{"formula": "InMo2Se4", "sg": "R-3m", "xc": "DFT-r2SCAN", "maximum phonon frequency ω_max at the Gamma point (no NAC) [cm⁻¹]": 330}
{"formula": "rhombohedral LiAuGe2Cl6", "sg": "R-3", "xc": "DFT-r2SCAN", "maximum phonon frequency ω_max at the Gamma point (no NAC) [cm⁻¹]": 391, "Raman efficiency of the most intense line between 120 and 400 cm⁻¹ [10⁻⁹ per cm and steradian]": 230.9, "fraction of the full spectrum's integrated Raman intensity due to the strongest line from 120 to 400 cm⁻¹ [%]": 26, "total Raman efficiency S_tot in the 120–400 cm⁻¹ window without LO lines [10⁻⁹ per cm and steradian]": 741.6}
{"formula": "hexagonal RbB4N4", "sg": "P-6m2", "xc": "r²SCAN+rVV10", "maximum phonon frequency ω_max at the Gamma point (no NAC) [cm⁻¹]": 1374}
{"formula": "orthorhombic copper(II) chloride (CuCl2)", "sg": "Pbca", "xc": "DFT-r2SCAN", "maximum phonon frequency ω_max at the Gamma point (no NAC) [cm⁻¹]": 307, "ratio of strongest-line to total infrared intensity (I_max/I_tot) [%]": 42, "IR intensity of the strongest mode [km/mol per formula unit]": 109, "volume-normalized sum of all IR mode intensities [km/mol per Å³]": 3.91, "position of the strongest IR band [cm⁻¹]": 249}
{"formula": "tetragonal intermetallic LaAg4Cd7", "sg": "I-4", "xc": "DFT-r2SCAN", "maximum phonon frequency ω_max at the Gamma point (no NAC) [cm⁻¹]": 166, "minimum optical vibrational frequency [cm⁻¹]": 25, "La vibrational wavenumber (in phase with its own images) [cm⁻¹]": 68}
{"formula": "trigonal Ho5YN4 (holmium yttrium nitride)", "sg": "P-3m1", "xc": "DFT-r2SCAN", "maximum phonon frequency ω_max at the Gamma point (no NAC) [cm⁻¹]": 534, "minimum optical vibrational frequency [cm⁻¹]": -93}
{"formula": "triclinic mercury(I) perrhenate (HgReO4)", "sg": "P-1", "xc": "r²SCAN+rVV10", "maximum phonon frequency ω_max at the Gamma point (no NAC) [cm⁻¹]": 1002, "wavenumber of the most intense Raman band in the 120–400 cm⁻¹ region [cm⁻¹]": 159, "Raman efficiency of the most intense line between 120 and 400 cm⁻¹ [10⁻⁹ per cm and steradian]": 392.6, "fraction of the full spectrum's integrated Raman intensity due to the strongest line from 120 to 400 cm⁻¹ [%]": 13, "total Raman efficiency S_tot in the 120–400 cm⁻¹ window without LO lines [10⁻⁹ per cm and steradian]": 1105.3}
{"formula": "rhombohedral silica (SiO2)", "sg": "R-3c", "experimental value": "SiO2 (rutile (stishovite), P42/mnm): highest zone-centre phonon 967 cm⁻¹ (Raman scattering)", "xc": "DFT-r2SCAN", "maximum phonon frequency ω_max at the Gamma point (no NAC) [cm⁻¹]": 1215, "fraction of the full-spectrum IR intensity in the strongest line between 770 and 1250 cm⁻¹ [%]": 48, "integrated intensity of the strongest infrared band in the 770–1250 cm⁻¹ region [km/mol per formula unit]": 1272, "volume-normalised total infrared band strength in the range 770–1250 cm⁻¹ [km/mol per Å³]": 56.51, "frequency of the strongest IR mode between 770 and 1250 cm⁻¹ [cm⁻¹]": 1075}
{"formula": "tetragonal Ti3N5 (titanium nitride)", "sg": "P4/nmm", "xc": "DFT-r2SCAN", "maximum phonon frequency ω_max at the Gamma point (no NAC) [cm⁻¹]": 2288, "minimum optical vibrational frequency [cm⁻¹]": 69, "root mean square phonon frequency ω_rms [cm⁻¹]": 589}
{"formula": "monoclinic calcium metavanadate (CaV2O6)", "sg": "C2/m", "xc": "DFT-r2SCAN", "maximum phonon frequency ω_max at the Gamma point (no NAC) [cm⁻¹]": 1031, "Raman efficiency of the most intense line between 120 and 400 cm⁻¹ [10⁻⁹ per cm and steradian]": 267.3, "fraction of the full spectrum's integrated Raman intensity due to the strongest line from 120 to 400 cm⁻¹ [%]": 11, "total Raman efficiency S_tot in the 120–400 cm⁻¹ window without LO lines [10⁻⁹ per cm and steradian]": 1192.1}
{"formula": "delafossite LaCuO2", "experimental value": "highest zone-centre phonon 652 cm⁻¹ (3-layer polytype, powder, Raman)", "xc": "r²SCAN+U", "maximum phonon frequency ω_max at the Gamma point (no NAC) [cm⁻¹]": 637, "ratio of strongest-line to total infrared intensity (I_max/I_tot) [%]": 60, "IR intensity of the strongest mode [km/mol per formula unit]": 1325, "volume-normalized sum of all IR mode intensities [km/mol per Å³]": 30.38, "position of the strongest IR band [cm⁻¹]": 280}
{"formula": "monoclinic TeS2O8", "sg": "C2", "xc": "r²SCAN+rVV10", "maximum phonon frequency ω_max at the Gamma point (no NAC) [cm⁻¹]": 1417, "wavenumber of the most intense Raman band in the 120–400 cm⁻¹ region [cm⁻¹]": 315, "Raman efficiency of the most intense line between 120 and 400 cm⁻¹ [10⁻⁹ per cm and steradian]": 287.8, "fraction of the full spectrum's integrated Raman intensity due to the strongest line from 120 to 400 cm⁻¹ [%]": 23, "total Raman efficiency S_tot in the 120–400 cm⁻¹ window without LO lines [10⁻⁹ per cm and steradian]": 692.0}
{"formula": "tetragonal intermetallic NaIn4", "sg": "I4/mmm", "xc": "DFT-r2SCAN", "maximum phonon frequency ω_max at the Gamma point (no NAC) [cm⁻¹]": 178, "minimum optical vibrational frequency [cm⁻¹]": 28, "Na vibrational wavenumber (in phase with its own images) [cm⁻¹]": 74}
{"formula": "tetragonal ScRu2Ge2 (scandium ruthenium germanide)", "sg": "P4/nmm", "xc": "DFT-r2SCAN", "maximum phonon frequency ω_max at the Gamma point (no NAC) [cm⁻¹]": 315, "minimum optical vibrational frequency [cm⁻¹]": -77}
{"formula": "monoclinic RbBiO2 (rubidium bismuth oxide)", "sg": "C2/c", "xc": "DFT-r2SCAN", "maximum phonon frequency ω_max at the Gamma point (no NAC) [cm⁻¹]": 553, "wavenumber of the most intense Raman band in the 120–400 cm⁻¹ region [cm⁻¹]": 126, "Raman efficiency of the most intense line between 120 and 400 cm⁻¹ [10⁻⁹ per cm and steradian]": 197.8, "fraction of the full spectrum's integrated Raman intensity due to the strongest line from 120 to 400 cm⁻¹ [%]": 20, "total Raman efficiency S_tot in the 120–400 cm⁻¹ window without LO lines [10⁻⁹ per cm and steradian]": 287.3}
{"formula": "orthorhombic LiBa2UO4N", "sg": "Cmme", "xc": "DFT-r2SCAN", "maximum phonon frequency ω_max at the Gamma point (no NAC) [cm⁻¹]": 819, "ratio of strongest-line to total infrared intensity (I_max/I_tot) [%]": 42, "IR intensity of the strongest mode [km/mol per formula unit]": 4470, "volume-normalized sum of all IR mode intensities [km/mol per Å³]": 71.42, "position of the strongest IR band [cm⁻¹]": 590}
{"formula": "AlAsO3", "sg": "R-3", "xc": "DFT-r2SCAN", "maximum phonon frequency ω_max at the Gamma point (no NAC) [cm⁻¹]": 808, "wavenumber of the most intense Raman band in the 120–400 cm⁻¹ region [cm⁻¹]": 260, "Raman efficiency of the most intense line between 120 and 400 cm⁻¹ [10⁻⁹ per cm and steradian]": 99.5, "fraction of the full spectrum's integrated Raman intensity due to the strongest line from 120 to 400 cm⁻¹ [%]": 23, "total Raman efficiency S_tot in the 120–400 cm⁻¹ window without LO lines [10⁻⁹ per cm and steradian]": 192.6}
{"formula": "monoclinic bismuth iodate sulfate (Bi(IO3)(SO4))", "sg": "P21/c", "xc": "r²SCAN+rVV10", "maximum phonon frequency ω_max at the Gamma point (no NAC) [cm⁻¹]": 1247, "wavenumber of the most intense Raman band in the 700–1400 cm⁻¹ region [cm⁻¹]": 802, "Raman efficiency of the most intense line between 700 and 1400 cm⁻¹ [10⁻⁹ per cm and steradian]": 721.4, "fraction of the full spectrum's integrated Raman intensity due to the strongest line from 700 to 1400 cm⁻¹ [%]": 30, "total Raman efficiency S_tot in the 700–1400 cm⁻¹ window without LO lines [10⁻⁹ per cm and steradian]": 1210.3}
{"formula": "cubic Ni3MnO4 (nickel manganese oxide)", "sg": "Pm-3m", "xc": "r²SCAN+U", "maximum phonon frequency ω_max at the Gamma point (no NAC) [cm⁻¹]": 509, "ratio of strongest-line to total infrared intensity (I_max/I_tot) [%]": 91, "IR intensity of the strongest mode [km/mol per formula unit]": 4272, "volume-normalized sum of all IR mode intensities [km/mol per Å³]": 61.32, "position of the strongest IR band [cm⁻¹]": 333}
{"formula": "CuMg2O3", "sg": "Immm", "xc": "r²SCAN+U", "maximum phonon frequency ω_max at the Gamma point (no NAC) [cm⁻¹]": 585, "ratio of strongest-line to total infrared intensity (I_max/I_tot) [%]": 28, "IR intensity of the strongest mode [km/mol per formula unit]": 1029, "volume-normalized sum of all IR mode intensities [km/mol per Å³]": 66.36}
{"formula": "KDy2CuO4", "sg": "P2/m", "xc": "r²SCAN+U", "maximum phonon frequency ω_max at the Gamma point (no NAC) [cm⁻¹]": 620, "ratio of strongest-line to total infrared intensity (I_max/I_tot) [%]": 34, "IR intensity of the strongest mode [km/mol per formula unit]": 1646, "volume-normalized sum of all IR mode intensities [km/mol per Å³]": 38.12, "position of the strongest IR band [cm⁻¹]": 283}
{"formula": "monoclinic RuN3F2", "sg": "C2/m", "xc": "r²SCAN+rVV10", "maximum phonon frequency ω_max at the Gamma point (no NAC) [cm⁻¹]": 2276, "Raman efficiency of the most intense line between 120 and 400 cm⁻¹ [10⁻⁹ per cm and steradian]": 1031.9, "fraction of the full spectrum's integrated Raman intensity due to the strongest line from 120 to 400 cm⁻¹ [%]": 20, "total Raman efficiency S_tot in the 120–400 cm⁻¹ window without LO lines [10⁻⁹ per cm and steradian]": 1878.8}
{"formula": "orthorhombic Sc5Ta2B12 (scandium tantalum boride)", "sg": "Immm", "xc": "DFT-r2SCAN", "maximum phonon frequency ω_max at the Gamma point (no NAC) [cm⁻¹]": 812, "minimum optical vibrational frequency [cm⁻¹]": 104, "root mean square phonon frequency ω_rms [cm⁻¹]": 498}
{"formula": "rhombohedral intermetallic ScTi6Sn4", "sg": "R-3m", "xc": "DFT-r2SCAN", "maximum phonon frequency ω_max at the Gamma point (no NAC) [cm⁻¹]": 269, "minimum optical vibrational frequency [cm⁻¹]": 73, "Sc vibrational wavenumber (in phase with its own images) [cm⁻¹]": 168}